Simulation summary

At the BLYP level, MnNi2Ga (P4/mmm) shows a net magnetization of 1.1 μB per atom. Measurements on MnNi2Ga (Fm-3m) find a saturation moment per atom of 1.05 μB. At the MACE-MPA-0 (machine-learned potential) level, NaMgAsO4 (I-4) (at 20 GPa) shows a V/N of 12 Å3/atom. According to hybrid DFT (HSE06), AgGaTe2 (R-3m) (in the InGaTe2 lattice) has a calculated energy band gap of 0.0 eV. In experiments on unstrained AgGaTe2 (I-42d), the band gap is 1.32 eV. According to DFT (PBEsol), BaHfBi2 (R-3m) (+2% (0001) biaxial strain) has a lowest q = 0 optical phonon frequency ν_opt (minus sign if imaginary) of 73.00 1/cm.